Formula; Space group; System; measured; Method; Remark; Result
orthorhombic CaAlMn2Bi4; Pmm2; lattice fixed to that of CaMgMn2Bi4; -; DFT-r2SCAN; doubtful; density of states within about 0.2 eV of the Fermi level 0.387 states/eV per atom
berlinite-type GaPO4; -; biaxially strained by -0.75% in the (0001) plane; unstrained GaPO4 (P3121): band gap = 7.1 eV; HSE06@PBE; -; calculated smallest direct gap 6.466 eV
rhombohedral YSc3InN5; R3m; -; -; PET-OMat-S (machine-learned potential); -; volume 12 Å³ per atom
trigonal PbMgSSe; P3m1; -; -; DFT (LDA); -; hole mass (harmonic mean over directions) 0.270 m_e
monoclinic Ca2VTeO6; C2/m; -; -; DFT-PBE; -; net magnetic moment 0.1 μB per atom
antifluorite Li2Se; -; -; -; GW (G0W0@PBE); -; calculated band gap 4.4 eV
thorianite (ThO2); -; +2% biaxial strain parallel to (001), zero out-of-plane strain; -; DFT-PBEsol; -; "energy relative to the unstrained cell 16.19 meV/atom; mean in-plane stress, positive in tension 9.034 GPa"
monoclinic Ti2Ni2GeSi; P2_1/m; biaxially strained by -0.5% in the (010) plane; -; DFT-PBEsol; -; calculated band gap 0.0 eV